GGA-PBEsol predicts that C49-titanium disilicide (uniaxial [001] strain of +3%) has a wavenumber of the lowest-lying optical phonon at the Brillouin zone centre (negative if imaginary) of 193.1 cm^-1.

PET-OMat-S (machine-learned potential) predicts that Ag$_{2}$Au$_{3}$Sn (R32, #155) has a wavenumber of the lowest-lying optical phonon at the Brillouin zone centre (negative if imaginary) of 41.59 cm^-1.

PET-OMAD-S+D3(BJ) (machine-learned potential) predicts that AlGa$_{4}$In$_{2}$N$_{7}$ (Imm2, #44) has a ΔH$_{f}$ of -0.59 eV/atom.

r²SCAN predicts that LiMgPdSn-type CoFeMnSi has a maximum atom-resolved spin moment of 2.888 μB. Measurements on CoFeMnSi (F-43m) find an ordered moment of 2.22 μB (polycrystal, for Mn, 295 K, XMCD sum rules).

r²SCAN gives Nb8AsP7 (Cmm2) (at 12 GPa) a distance from phosphorus to the furthest atom in its first coordination sphere of 2.520 angstrom and a ΔV/V of -5.460 %.

r²SCAN predicts that Mg$_{2}$O$_{8}$PbSnZn$_{2}$ (C2/m, #12) (constrained to the Mg$_{2}$Zn$_{2}$SnGeO$_{8}$ lattice) has an average nearest-neighbor distance of 1.966 angstrom and an average nearest-neighbor distance at the 6-coordinate Pb site of 2.125 angstrom.

rev-vdW-DF2 gives BHS (P2$_{1}$/m, #11) (constrained to the BSF lattice) a wavenumber of the lowest-lying optical phonon at the Brillouin zone centre (negative if imaginary) of 70.46 cm^-1.

r2SCAN+rVV10 gives CuTa$_{2}$ (I4/mcm, #140) a calculated E$_{g}$ of 0.00 eV.

rSCAN predicts that alpha-magnesium sesquicarbide has a calculated E$_{g}$ of 1.99 eV.

GGA-PBEsol gives KN$_{2}$Ta (I$\bar{4}$2d, #122) a wavenumber of the lowest-lying optical phonon at the Brillouin zone centre (negative if imaginary) of 79.32 cm^-1, a relative permittivity ε$_{r}$ (electronic contribution, averaged over directions) of 5.568, a directionally averaged long-wavelength refractive index of 2.360 and a signed birefringence (n$_{ε}$ − n$_{ω}$) of 0.069.

GGA-PBEsol predicts that CrO$_{4}$Sn (P2$_{1}$3, #198) has a harmonic mean of the directional hole effective masses of 2.747 m₀, an arithmetic mean of the Voigt and Reuss shear moduli of 19.92 GPa, a Young's modulus E in the Hill approximation of 48.94 GPa, an elastic stiffness constant C$_{11}$ of 58.40 GPa and an elastic stiffness constant C$_{12}$ of 15.87 GPa.

AM05 predicts that Au$_{2}$In (I4/mmm, #139) has an atomic volume of 18.7 Å³/atom.